DFT results

CsCl-type FeTi was studied in SevenNet-0 (machine-learned potential) (remark: without LO-TO splitting), where its highest zone-center phonon equals 217 cm⁻¹.

Within GGA-PBE, a sheet of SnAsSe3 (+4.8% uniaxial strain in its plane, at right angles to a shortest lattice vector) is found to have an electron affinity of 4.51 eV.

Within PBE+D3(BJ), monoclinic ordered BiSbSe1.5Te1.5 in Cm ((001) plane strained biaxially by +3%) is found to have a longest distance from Bi to its first shell of neighbours of 3.218 Å and a strain normal to the (001) plane of -2.556 %.

trigonal CN2Ta2V in P3m1 was studied in SevenNet-l3i5 (machine-learned potential), where its volume equals 10.4 Å³ per atom.

Within r²SCAN, PtNi2GeSi2 in Pmm2 (at 8 GPa) is found to have a volume of 12.5 Å³ per atom.

Within GGA-PBEsol, TiNb4Ru5 in P4/mmm (+3.6% shear strain between [001] and [100]) is found to have a computed band gap of 0.00 eV.

orthorhombic GeMoS4 in Imma was studied in PET-MAD-S 1.6 (machine-learned potential) (remark: without LO-TO splitting), where its highest zone-center phonon equals 395 cm⁻¹.

Within DFT-LDA, spinel Cr2LiO4 (remark: doubtful) is found to have a spin polarisation near the Fermi level of 95.88 %.

rock-salt InN (geometry optimized from Pmmn) was studied in PBE+D3, where its density of states within about 0.4 eV of the Fermi level equals 0.043 states/eV per atom.

trigonal CrHf4N6Nb in P-3m1 (-1.2% axial strain in the [0001] direction) was studied in r2SCAN+rVV10, where its magnetic moment equals 0.15 μB per atom.

ilmenite-type MnO3Sn in R-3 ((0001) plane strained biaxially by +3%) was studied in GGA-PBE, where its strain normal to the (0001) plane equals -2.942 %.

HfTaMoSi6 in P2 was studied in MACE-MPA-0 (machine-learned potential) (remark: without LO-TO splitting), where its highest zone-center phonon equals 374 cm⁻¹.

orthorhombic CdF7FeLi2 in Ima2 was studied in PBE+U, where its volume equals 13.9 Å³ per atom.

WMo5 in P2/m was studied in GGA-PBEsol, where its density of states within about 0.2 eV of the Fermi level equals 0.588 states/eV per atom.

Within GGA-PBEsol, rhombohedral ordered AlAs0.2Sb0.8 in R3m (+2% equibiaxial strain in (0001), other strain components zero) is found to have an energy relative to the unstrained cell of 8.958 meV/atom and a mean in-plane stress, positive in tension of 2.495 GPa.

monoclinic MgO6Sn5 in Cm was studied in MACE-MPA-0+D3(BJ) (machine-learned potential), where its bulk modulus equals 49 GPa.

Within GGA-PBE, rhombohedral H2MoO6Sn in R-3 is found to have a lattice constant a of 4.692 Å, a lattice constant c of 14.32 Å, a density of 5.704 g/cm³ and a mean distance to the nearest neighbour of 1.563 Å.

Within GGA-PBEsol, rhombohedral C5WZr4 in R-3m (+2.4% axial strain in the [0001] direction) is found to have a mean transverse strain of -0.584 %.

Within HSE06@PBE, hexagonal ordered Mg0.25Zn0.75Te in P63mc (at the lattice parameters of Zn3CdTe4) is found to have a computed band gap of 2.28 eV. Measurements on unstrained Mg0.25Zn0.75Te (alloy, F-43m) find a band gap of 2.4 eV (UV-vis-NIR transmittance).

Within PBE+D3(BJ), trigonal ordered MoS1.5Te0.5 in P3m1 (+1.5% axial strain in the [0001] direction) is found to have a mean transverse strain of -0.067 %.

Y2Al3BN6 in Cm (at 6 GPa) was studied in GGA-PBE, where its lattice constant a equals 12.07 Å, its lattice constant b equals 3.123 Å, its lattice constant c equals 7.561 Å, its density equals 4.125 g/cm³, its mean distance to the nearest neighbour equals 1.824 Å and its shortest distance from Al to its first shell of neighbours equals 1.831 Å.

Within MACE-MPA-0 (machine-learned potential), orthorhombic O2Si in Pna21 (-1.5% axial strain in the [001] direction) is found to have an energy relative to the unstrained cell of 0.645 meV/atom and a uniaxial stress, positive in tension of -0.919 GPa.

monoclinic CSeW in C2/m (at the lattice parameters of WCS) was studied in r²SCAN, where its computed band gap equals 0.00 eV.

Within r²SCAN, cubic Co2Hf in Fd-3m (at p = 9 GPa) (remark: without LO-TO splitting) is found to have a highest zone-center phonon of 355 cm⁻¹.